DFT results

Within GGA-PBE, rock salt SiC in #225 is found to have a V/N of 8.3 Å^3/atom. Experimentally, SiC (R3m) has a volume of 10.33 Å³/atom (diffraction). HfO2 in P42/nmc was studied in LAK, where its V/N equals 11.3 Å^3/atom. Experimentally, HfO2 (P21/c) has a volume of 11.53 Å³/atom (diffraction). HfTi2N3 in I4/mmm was studied in PET-MAD-S 1.6 (machine-learned potential), where its V/N equals 10.4 Å^3/atom. orthorhombic W$_2$TeO$_9$ in #65 was studied in PET-OMat-S (machine-learned potential), where its V/N equals 15.4 Å^3/atom. orthorhombic MnFe$_2$Co$_4$Ni$_5$ in #47 (at 8 gigapascals) was studied in MACE-MPA-0 (machine-learned potential), where its V/N equals 10.8 Å^3/atom. Within PET-OMAD-S (machine-learned potential), TiW in Pm-3m (+0.5% biaxial strain in the (001) plane) is found to have a V/N of 15.5 Å^3/atom. orthorhombic Se in #51 (biaxial ε$_∥$ = -1.2%, (100) plane) was studied in DFT-LDA, where its V/N equals 21.2 Å^3/atom. In the lab, unstrained Se (P21/c) shows a volume of 29.25 Å³/atom (150 K, diffraction). Within SevenNet-0 (machine-learned potential), cubic PbSrTi$_2$O$_6$ in #225 is found to have a V/N of 12.4 Å^3/atom. Within GGA-PBEsol, trigonal ordered Si$_{0.5}$Sn$_{0.5}$ in #156 is found to have a V/N of 26.8 Å^3/atom. rhombohedral LiGaS$_2$ in #160 was studied in revPBE+D3(BJ), where its V/N equals 19.0 Å^3/atom. Experimentally, LiGaS2 (Pna21) has a volume of 20.01 Å³/atom (diffraction). Within PET-OMat-S+D3(BJ) (machine-learned potential), hexagonal InTe in #194 (at 2 gigapascals) is found to have a V/N of 33.1 Å^3/atom. In the lab, InTe (Fm-3m) at ambient pressure shows a volume of 29.22 Å³/atom (diffraction). Within GGA-PBEsol, Si11GeN16 in P1 (-1% uniaxial strain along [001]) is found to have a V/N of 10.6 Å^3/atom. Within SevenNet-l3i5 (machine-learned potential), hexagonal Nb$_2$MoN$_3$ in #187 is found to have a V/N of 10.7 Å^3/atom. Within MACE-MPA-0 (machine-learned potential), trigonal ordered HgSe$_{0.5}$Te$_{0.5}$ in #156 is found to have a V/N of 34.1 Å^3/atom. hexagonal close-packed Ti (uniaxially strained by +0.75% along [0001]) was studied in GFN1-xTB (tight binding), where its V/N equals 18.4 Å^3/atom. When unstrained Ti (P63/mmc) is measured, the volume is 17.66 Å³/atom (diffraction). Within GGA-PBEsol, orthorhombic ordered SrHf$_{0.5}$Ti$_{0.5}$O$_3$ in #25 (biaxial ε$_∥$ = -2.4%, (001) plane) is found to have a V/N of 12.6 Å^3/atom. orthorhombic Pd$_5$NiGeSi$_2$ in #38 was studied in GGA-PBE, where its V/N equals 14.3 Å^3/atom. Within GGA-PBEsol, monoclinic Al$_2$GeSiO$_7$ in #8 is found to have a V/N of 10.5 Å^3/atom. monoclinic AgPd$_6$AuSn$_4$ in #12 (biaxial ε$_∥$ = +2%, (001) plane) was studied in PET-OMAD-S (machine-learned potential), where its V/N equals 17.0 Å^3/atom. Within GGA-PBE, Au5HgSbO6 in P-31c is found to have a V/N of 15.3 Å^3/atom. Within GGA-PBEsol, Fe5B2P in I4/mcm (+4.5% biaxial strain in the (001) plane) is found to have a V/N of 9.6 Å^3/atom. In experiments on unstrained Fe5B2P (I4/mcm), the volume is 9.70 Å³/atom (diffraction). Within EAM (force field), hexagonal close-packed Pt is found to have a V/N of 15.1 Å^3/atom. When Pt (Fm-3m) is measured, the volume is 15.09 Å³/atom (diffraction). Hf4Al2CN in P-3m1 was studied in PET-OMat-S (machine-learned potential), where its V/N equals 16.3 Å^3/atom. Within GFN1-xTB (tight binding), InGaAlP3 in P3m1 is found to have a V/N of 23.1 Å^3/atom.